Calculated properties

MgIn2Ga intermetallic (F222) was studied in PBEsol, where its density of states within about 0.4 eV of the Fermi level equals 0.394 states/eV per atom.
Within HISS+SOC, the (0 0 1) facet of bismuth gallium oxide (BiGaO3) (P2_1/c) (3.8-Å-thick slab) is found to have an ionization energy of 7.25 eV.
TiRuNiAl intermetallic (F-43m) was studied in HSE06, where its density of states within about 0.4 eV of the Fermi level equals 0.550 states/eV per atom.
Within HSE06, the (11-20) surface of Y2CF2 (P-3m1) (5.4 Å film) is found to have a calculated band gap of 1.05 eV.
Within HSE06, the (100) surface of Ga5N2P2As (Imm2) (7.3 Å film) is found to have an electron affinity of 3.88 eV.
Within PBEsol, Ag4SiGeTe6 (Cm) is found to have an energy of mixing from Ag2GeTe3 and Ag2SiTe3 in the Imm2 structure of -1.332 meV/atom.
Ge incorporated on the N sublattice (3-fold site) in Si2CN4 (Pc) (1 of 16 replaced) was studied in HSE06, where its mean distance from the doped site to its 3 nearest neighbours equals 2.274 Å.
Within HSE06, a neutral Ti antisite on the Ge site in titanium vanadium germanide (TiVGe) (I4/mmm) (vs. pure elements, 30 atoms/cell) (remark: doubtful: it includes the strain energy of another functional's geometry) is found to have a formation energy of 3.78 eV.
Within HSE06, the (100) surface of Cs3AuGe4 (Pmmn) (10.7 Å film) is found to have an ionization energy of 2.66 eV.
P incorporated on the Se sublattice in cesium chromium selenide (CsCrSe2) (R-3m) (1 of 14 replaced) was studied in PET-OMat-S (machine-learned potential), where its substitution energy equals 1.57 eV.
Within PBEsol, yttrium hafnium zirconium oxide (Y4Hf2ZrO12) (P1) (remark: doubtful) is found to have a hole mass (harmonic mean over directions) of 1.915 m_e.
Heusler MnRu2Sb was studied in r²SCAN, where its lattice constant a equals 6.205 Å. Measurements on MnRu2Sb (Fm-3m) find a = 6.2 Å (powder).
Pd2Au2Bi intermetallic (P4/mbm) was studied in r²SCAN, where its density of states within about 0.2 eV of the Fermi level equals 0.449 states/eV per atom.
K incorporated on the Ca sublattice in calcium aluminum sulfide (CaAl2S4) (I422) (1 of 4 replaced) was studied in r²SCAN, where its lattice constant a equals 7.340 Å, its lattice constant c equals 5.906 Å, its mean distance from the doped site to its 8 nearest neighbours equals 3.224 Å and its change in volume per atom equals 3.256 %.
The (0 1 0) facet of Ca2PtAu intermetallic (P2_1/m) (6.6-Å-thick slab) was studied in r2SCAN+SOC, where its density of states within about 0.2 eV of the Fermi level equals 0.487 states/eV per atom.
The (11-20) surface of Co2Ag2Cu (R3m) (4.0 Å film) was studied in r²SCAN, where its net magnetic moment equals 0.78 μB/atom.